| Crystal | Space group | Method | Remark | Result | measured |
|---|---|---|---|---|---|
| chromium(III) metaphosphate | Cc, No. 9 | r2SCAN+U | - | atomic volume 12 Å³/atom | volume = 11.93 Å³/atom (diffraction) |
| Al2Se2S | I4_1md, No. 109 | r2SCAN+rVV10 | without LO-TO splitting | highest phonon wavenumber at q = 0 (without LO–TO splitting) 506 cm⁻¹ | - |